DFT results

MACE-MPA-0 (machine-learned potential) run on barium iron cobalt oxide (Ba2FeCoO6) (space group Fm-3m, no. 225) finished: average volume per atom = 12.9 Å^3/atom
GGA-PBEsol run on Ti-Mo-Co compound Ti4MoCo3 (space group P4/mmm, no. 123) finished: average volume per atom = 13.3 Å^3/atom
HSE06 run on Sc6TeO12 (space group R-3, no. 148), external pressure of 8 GPa finished: average volume per atom = 10.9 Å^3/atom
OFR2 run on barium scandium oxide (Ba2Sc2O5) (space group Pbam, no. 55), external pressure of 6 GPa finished: average volume per atom = 14.6 Å^3/atom
r²SCAN run on yttrium aluminum silicide (Y2Al3Si2) (space group C2/m, no. 12) finished: average volume per atom = 19.0 Å^3/atom; vs measured: volume 19.11 Å³/atom (293 K, diffraction)
MACE-MPA-0 (machine-learned potential) run on barium calcium titanium oxide (BaCaTi2O6) (space group Amm2, no. 38), (010) plane strained biaxially by +1.5% finished: average volume per atom = 13.0 Å^3/atom
r²SCAN run on magnesium lanthanum bismuth oxide (Mg2LaBiO6) (space group R3, no. 146), R3-type order, 100% pairs of dissimilar atoms finished: average volume per atom = 12.6 Å^3/atom
LDA run on Sr2Ge3Se8 (space group C2/m, no. 12) finished: average volume per atom = 25.8 Å^3/atom
GGA-PBEsol run on Y-Fe-Co-Ni compound Y3Fe2Co6Ni (space group R-3m, no. 166) finished: average volume per atom = 14.0 Å^3/atom
r²SCAN run on Hf-Mn compound Hf2Mn (space group C2/m, no. 12) (remark: doubtful: a missing or small moment may come from starting with too little spin, or none) finished: average volume per atom = 18.0 Å^3/atom
GGA-PBEsol run on ZnAl2C (space group R-3m) finished: average volume per atom = 14.5 Å^3/atom
B1WC run on cadmium mercury selenide (CdHgSe2) (space group I-42d, no. 122) finished: average volume per atom = 28.3 Å^3/atom
LDA run on CO2 (space group P42/mnm), at 2 GPa finished: average volume per atom = 11.2 Å^3/atom; vs measured: CO2 (Pa-3) at ambient pressure: volume 14.82 Å³/atom (150 K, diffraction)
r2SCAN+D3(BJ) run on C4H9NO2S (space group P-1, no. 2) (remark: doubtful: the cell isn't fully relaxed) finished: average volume per atom = 8.5 Å^3/atom; vs measured: volume 8.93 Å³/atom (295 K, diffraction)
GGA-PBEsol run on magnesium telluride (MgTe) (space group F-43m, no. 216), external pressure of 4.5 GPa finished: average volume per atom = 30.2 Å^3/atom; vs measured: MgTe (P63mc) at ambient pressure: volume 33.00 Å³/atom (diffraction)
PBE0 run on Pb4SnSe3Te2 (space group R-3m) finished: average volume per atom = 31.0 Å^3/atom
LDA run on sodium strontium antimonide (NaSrSb) (space group P6_3/mmc, no. 194) finished: average volume per atom = 29.8 Å^3/atom
SevenNet-0 (machine-learned potential) run on Pb2Sn2HgS5 (space group Cm), Cm order with 38% unlike pairs finished: average volume per atom = 26.6 Å^3/atom
MACE-MPA-0 (machine-learned potential) run on α-MoNiO4 finished: average volume per atom = 12.8 Å^3/atom
r2SCAN+D3(BJ) run on bismuth bromide (BiBr3) (space group P2_1/c, no. 14) finished: average volume per atom = 35.7 Å^3/atom; vs measured: BiBr3 (C2/m): volume 36.37 Å³/atom (diffraction)
r²SCAN run on δ-MoN (space group P63mc), at 15 GPa finished: average volume per atom = 9.7 Å^3/atom; vs measured: MoN (P63mc) at ambient pressure: volume 10.01 Å³/atom (diffraction)
r2SCAN+D3(BJ) run on C14H14N4O6 (space group P-1), +1.2% uniaxial strain along [010] finished: average volume per atom = 8.7 Å^3/atom; vs measured: unstrained C14H14N4O6 (P-1): volume 9.12 Å³/atom (100 K, diffraction)
r²SCAN run on Sc-Zr compound ScZr5 (space group Cm, no. 8), external pressure of 2 GPa finished: average volume per atom = 23.0 Å^3/atom
HSE06 run on NaBaVF6 (space group P312), +0.5% biaxial strain in the (0001) plane finished: average volume per atom = 16.6 Å^3/atom